Simulation summary

* Sr2Zn3NiSi4N2 in C222: PBEsol+DMFT maximum PM-phase persistent d-shell moment 0.027 μB, max. instantaneous d moment 0.959 μB, quasiparticle mass enhancement factor m*/m_b 1.050
* Sc2O2IBr in C2/m: r2SCAN+D3(BJ)-ATM (remark: doubtful: the cell and its end members may not have kept one structure) ΔH_mix relative to ScOI (C2/m) and ScOBr (C2/m) 13.22 meV per atom
* Al3PAs2 in Imm2, at 8 GPa: MN12-SX calculated min. direct gap 2.250 eV
* CsKNaLuF6 in I-4: HISS+SOC electron band mass 0.51 m_0
* tungsten dioxide (WO2) in Fm-3m, at 15 GPa: PBEsol wavenumber of the lowest-lying optical phonon at the Brillouin zone centre (negative if imaginary) -105.8 cm⁻¹
* AlPbO3 in P-31m, +1% uniaxial strain along [11-20]: HSE06 mean atomic volume 15 Å3/atom
* thallium antimony telluride (TlSbTe2) in R3m: PBEsol mean atomic volume 33 Å3/atom [lab value: TlSbTe2 (R-3m): volume 32.93 Å³/atom (diffraction)]
* PtPdSi in F-43m: LAK mean density of states in a window of roughly ±0.2 eV centred on E_F 0.450 states/eV per atom, mean carrier speed at the Fermi energy 6.872 10⁵ m/s